DFT results

ordered InGa0.5Al0.5O3 (space group P-6m2) by r²SCAN → Debye characteristic temperature from elastic data 563.5 K
CuSe (space group P4/nmm) by PET-OMat-S (machine-learned potential) (remark: doubtful: it includes the strain energy of another functional's geometry) → formation energy -0.07 eV/atom [experiment: CuSe (P63/mmc): formation enthalpy = -39.6 kJ/mol (at 298 K, by calorimetry)]
Fe2CoPtNi8 (space group Amm2), uniaxial strain ε = -2.4% along [001] by PET-OMat-S (machine-learned potential) → volume 11.3 A^3/atom
WTaSe4 (space group P-6m2) by DFT-LDA → density of states within about 0.2 eV of the Fermi energy 0.434 states/eV per atom
Al2NP (space group P3m1) by GGA-PBEsol (remark: doubtful) → single-crystal elastic constant C44 49.20 GPa, νH 0.296, empirically estimated Vickers hardness 8.318 GPa, vL (polycrystal) 8.322 km s⁻¹, S-wave velocity of the polycrystalline material 4.476 km s⁻¹, Debye characteristic temperature from elastic data 604.1 K
FeNi7 (space group Cmmm) by PET-OMat-S (machine-learned potential) → volume 10.9 A^3/atom
ordered Hf0.25Zr0.75O2 (space group P-42m), -2% isotropic strain within the (110) plane by PET-OMat-S (machine-learned potential) → E(ε) − E(0) 8.132 meV atom⁻¹, average in-plane normal stress (+ tensile, − compressive) -5.868 GPa
VCl2 (space group C2/m), -1% biaxial strain in the (001) plane by PBE+D3(BJ) (remark: doubtful) → hole effective mass (harmonic mean over directions) 2.410 m_0